DFT results

Crystal	Symmetry	Case	experiment	Method	Remark	Result
hexagonal Pd7Pt2	P-62m, hexagonal	neutral Pt monovacancy (V(Pt)), 27-atom supercell, Pd-rich conditions	-	hybrid DFT (HSE06)	doubtful: it includes the strain energy of another functional's geometry	defect formation enthalpy ΔHf 1.16 eV
langasite-type Sr3Fe3Si2NbO14	-	-	ordered moment 3.87 μB (for Fe, 1.8 K, neutron powder diffraction)	BEEF-vdW	not the ground state	largest single-site spin moment (m_max) 3.932 μ_B
hexagonal GaZr2(10-10) surface	P6_3/mmc, hexagonal	film 8.3 angstroms in thickness	-	hybrid DFT (HSE06)	-	work function φ 3.78 eV
RbTbCdTe3	Cmcm	-	-	hybrid DFT (HSE06)	not the ground state	theoretical largest eigenvalue gap in the neighborhood of the Fermi level 2.028 eV; theoretical energy separation between the highest filled and lowest empty states 2.028 eV; largest single-site spin moment (m_max) 6.030 μ_B
tetragonal Ta3S2	I4/mmm, tetragonal	neutral interstitial C (C(i)), 25 atoms per supercell	-	DFT (r2SCAN)	-	DOS within ~0.4 eV of EF 0.427 states/eV per atom
trigonal PdNaO6I	P312, trigonal	-	-	MACE-MPA-0 (machine-learned potential)	-	formation energy per atom -0.81 eV atom⁻¹
tetragonal AuMgCa2(110) surface	P4/mmm, tetragonal	film 10.2 angstroms in thickness	-	r²SCAN+SOC	-	work function φ 2.82 eV
tetragonal Cu4Au4Ge	I4/mmm, tetragonal	-	-	DFT-PBEsol	-	formation energy per atom 0.02 eV atom⁻¹